{"compound": "EuAg2GaGe", "space_group": "I4mm", "method": "MACE-MPA-0 (machine-learned potential)", "volume [Å³/atom]": 22}
{"compound": "YAuSi", "space_group": "P6₃mc, no. 186", "method": "OFR2", "electronic density of states near the Fermi level (within about 0.2 eV) [states/eV per atom]": 0.401}
{"compound": "LaInSi₂", "space_group": "P3̄m1, no. 164", "system": "-4.5% biaxial strain in the (11-20) plane, other dimensions held", "method": "DFT-PBEsol", "electronic density of states near the Fermi level (within about 0.2 eV) [states/eV per atom]": 0.290, "strain energy [meV atom⁻¹]": 54.27, "average in-plane stress (tensile positive) [GPa]": -9.378}
{"compound": "AgNCO", "space_group": "P2₁/m, no. 11", "system": "-1% biaxial strain in the (001) plane", "method": "r2SCAN+D3(BJ)", "distance from nitrogen to the furthest atom in its first coordination sphere [angstrom]": 1.198, "strain perpendicular to the (001) plane [%]": 0.896}
{"compound": "beta-SrCN₂", "method": "PET-OMat-S (machine-learned potential)", "Tr(κ_L)/3 at 300 K [W m⁻¹ K⁻¹]": 6.040, "in-plane (⊥ c) lattice thermal conductivity at 300 K [W m⁻¹ K⁻¹]": 5.925, "c-axis κ_lat at 300 K [W m⁻¹ K⁻¹]": 6.268, "average lattice thermal conductivity of the isotopically pure crystal at 300 K [W m⁻¹ K⁻¹]": 6.056}
{"compound": "LiCaCoH₆", "space_group": "F4̄3m, no. 216", "system": "+2% biaxial strain in the (110) plane, other dimensions held", "method": "DFT-PBEsol", "strain energy [meV atom⁻¹]": 2.342, "average in-plane stress (tensile positive) [GPa]": 2.155}
{"compound": "Sc₂Co₃PtAg₂", "space_group": "Fmmm, no. 69", "method": "r2SCAN+rVV10", "electronic density of states near the Fermi level (within about 0.4 eV) [states/eV per atom]": 0.507, "spin polarisation of the electronic states near the Fermi level [%]": -54.42, "largest atomic spin magnetic moment [μ_B]": 1.498}
{"compound": "B₂NP", "space_group": "I4̄2d, no. 122", "method": "DFT (r2SCAN)", "hole effective mass (harmonic mean over directions) [m_0]": 0.823}
{"compound": "ordered Sn₀.₈Ge₀.₁Si₀.₁", "space_group": "I4̄, no. 82", "method": "WC", "remark": "doubtful: it includes the strain energy of another functional's geometry", "E_f [eV per atom]": 0.0}
{"compound": "TiWSi", "space_group": "I4mm, no. 107", "method": "MS0", "electronic density of states near the Fermi level (within about 0.2 eV) [states/eV per atom]": 0.442, "average v_F [10⁵ m/s]": 3.767}
{"compound": "MgSnF6", "space_group": "Fm-3m", "method": "PET-MAD-S 1.6 (machine-learned potential)", "arithmetic mean of the Voigt and Reuss shear moduli [GPa]": 40.32, "polycrystalline Young's modulus (Hill) [GPa]": 103.7, "elastic stiffness coefficient c11 [GPa]": 197.1, "elastic stiffness coefficient c12 [GPa]": 22.60, "elastic stiffness coefficient c44 [GPa]": 22.64, "Poisson's ratio (Hill)": 0.286}
{"compound": "PbCdSSe", "space_group": "P3m1, no. 156", "method": "DFT-PBEsol", "hole effective mass (harmonic mean over directions) [m_0]": 0.690, "arithmetic mean of the Voigt and Reuss shear moduli [GPa]": 16.27, "polycrystalline Young's modulus (Hill) [GPa]": 43.95, "elastic stiffness coefficient c11 [GPa]": 75.87, "elastic stiffness coefficient c12 [GPa]": 34.40}
{"compound": "CsLiMnTe₂", "space_group": "I4̄m2, no. 119", "system": "+1.6% biaxial strain in the (001) plane", "method": "MS-B86bl", "remark": "not the ground state", "volume [Å³/atom]": 36}
{"compound": "ZrTaGaC", "space_group": "P3̄m1, no. 164", "method": "DFT-PBEsol", "E_f [eV per atom]": -0.7}
{"compound": "MnP-type NiSi", "system": "+2% biaxial strain in the (100) plane", "method": "HSE03", "volume [Å³/atom]": 12, "measured": "unstrained NiSi (Pnma): volume 12.10 Å³/atom (diffraction)"}
{"compound": "Co₄Al₃Si", "space_group": "P4/mmm, no. 123", "method": "PET-OMat-S (machine-learned potential)", "lowest q = 0 optical phonon frequency ν_opt (minus sign if imaginary) [cm^-1]": 118.5}